Calculated properties

| Compound | Symmetry | System | Functional | Theoretical band gap [eV] | experiment |
|---|---|---|---|---|---|
| trigonal PuCrAgO6 | P-31c | - | HSE06 | 0.35 | - |
| RuNbSb half-Heusler | - | - | GW (G₀W₀@r2SCAN) | 0.65 | - |
| Eu3SiO6 | Cmc21 | - | HSE06 | 0.14 | - |
| hexagonal Ca5O14P3 | P6_3/m | - | HSE06 | 2.33 | - |
| monoclinic PuLi2K2Se4 | C2/m | - | r2SCAN+rVV10 | 0.59 | - |
| chalcopyrite AgInSe2 | I-42d | on the r2SCAN+rVV10 structure | G₀W₀@r2SCAN | 1.09 | band gap 1.2 eV (powder, optical band gap) |
| monoclinic SnHgCu2Se2S2 | C2 | - | GW (G₀W₀@HSE06) | 0.63 | - |
| monoclinic AgAlSe2O8 | C2/m | - | GW (G₀W₀@r2SCAN) | 5.40 | - |
| monoclinic Fr2N2Br | C2/m | - | HSE06 | 1.33 | - |